Computed values

[PBEsol] triclinic ordered NaSbTe0.5Se1.5 [P1, no. 1] (remark: doubtful): orientationally averaged effective hole mass (harmonic average) = 0.245 m0
[r2SCAN] B2Al4Sb3As3 [P3m1] (remark: doubtful: the gap is so narrow that the bands may be inverted): orientationally averaged effective hole mass (harmonic average) = 0.262 m0
[vdW-DF3-opt2] tetragonal CS2 [P42/mnm, no. 136] (remark: doubtful): orientationally averaged effective hole mass (harmonic average) = 1.040 m0
[r2SCAN] monoclinic LuBiO4 [P2/c, no. 13] (remark: doubtful): orientationally averaged effective hole mass (harmonic average) = 1.209 m0
[r2SCAN+rVV10] tetragonal pentaerythritol (C5H12O4): orientationally averaged effective hole mass (harmonic average) = 2.888 m0
[SG4] triclinic Pb2Cd2SnSe5 [P-1, no. 2]: orientationally averaged effective hole mass (harmonic average) = 0.359 m0
[r2SCAN+D3(BJ)] C6NH6Br3 [P21/m] (remark: doubtful): orientationally averaged effective hole mass (harmonic average) = 1.982 m0
[r2SCAN] cubic LiNbIrTl [F-43m, no. 216]: orientationally averaged effective hole mass (harmonic average) = 0.295 m0, G_VRH = 56.83 GPa, VRH Young's modulus = 152.7 GPa, elastic stiffness constant C11 = 209.6 GPa, elastic stiffness constant C12 = 138.9 GPa
[GFN1-xTB (tight binding)] hexagonal WSe2 [P-6m2, no. 187], +3% biaxial strain parallel to (0001), zero out-of-plane strain (remark: doubtful: it relaxed to a cell whose proportions differ from the given one's by over 8%): orientationally averaged effective hole mass (harmonic average) = 0.705 m0, E(ε) − E(0) = 20.61 meV per atom, mean in-plane normal stress in the tension-positive convention = 5.350 GPa; vs experiment: WSe2 (1H monolayer, P63/mmc): hole mass 0.4 m_e (monolayer, doped, scanning SET compressibility)
[PBEsol] BaGa2Se4 [Cccm], +2.25% biaxial strain in the (010) plane: orientationally averaged effective hole mass (harmonic average) = 0.552 m0, E(ε) − E(0) = 5.273 meV per atom, mean in-plane normal stress in the tension-positive convention = 1.317 GPa
[PBEsol] Ba3ZrTi2O9 [Amm2], at 3 GPa (remark: doubtful): orientationally averaged effective hole mass (harmonic average) = 1.329 m0
[r2SCAN] orthorhombic Ca2Ga2O5 [Ima2, no. 46], biaxial ε_∥ = -1%, (001) plane (remark: doubtful): orientationally averaged effective hole mass (harmonic average) = 0.999 m0
[PBEsol] monoclinic ordered LiInTe1.5S0.5 [C2, no. 5]: orientationally averaged effective hole mass (harmonic average) = 0.334 m0
[LDA] CH7P7O4 [Pc], at 1.5 GPa (remark: doubtful): orientationally averaged effective hole mass (harmonic average) = 1.286 m0
[r2SCAN] CdZnTe2 [P-4m2], +3% uniaxial strain along [110]: orientationally averaged effective hole mass (harmonic average) = 0.220 m0, median of the optical transition energies = 4.622 eV, E(ε) − E(0) = 2.749 meV per atom, uniaxial normal stress (compression negative) = 1.010 GPa
[PBEsol] thortveitite (Sc2Si2O7), under 7.5 GPa: orientationally averaged effective hole mass (harmonic average) = 2.677 m0
[r2SCAN] tetragonal HfZrPt2AlBi [I-4, no. 82], uniaxial strain ∥ [001]: -1%: orientationally averaged effective hole mass (harmonic average) = 0.676 m0, E(ε) − E(0) = 0.998 meV per atom, uniaxial normal stress (compression negative) = -1.501 GPa
[r2SCAN+rVV10] triclinic C6H10N4O [P-1, no. 2] (remark: doubtful): orientationally averaged effective hole mass (harmonic average) = 5.241 m0
[r2SCAN+D4] rhombohedral C4Cl6 [R-3m, no. 166], under 4.5 GPa: orientationally averaged effective hole mass (harmonic average) = 1.173 m0
[PBEsol] monoclinic SrMg3PbN4 [Cm, no. 8], uniaxial strain ∥ [001]: -1.5% (remark: doubtful): orientationally averaged effective hole mass (harmonic average) = 1.648 m0
[r2SCAN+SOC] tetragonal Li10SiP2S12 [P42mc, no. 105]: orientationally averaged effective hole mass (harmonic average) = 2.700 m0
[r2SCAN] HfZr3SnO10 [R3m]: orientationally averaged effective hole mass (harmonic average) = 0.872 m0
[optPBE-vdW] triclinic C18H10F3NO6S4 [P-1, no. 2], under 2 GPa (remark: doubtful): orientationally averaged effective hole mass (harmonic average) = 3.973 m0
[HISS] monoclinic C7H4Cl2O [P21, no. 4], biaxial ε_∥ = -1.5%, (001) plane (remark: doubtful): orientationally averaged effective hole mass (harmonic average) = 2.530 m0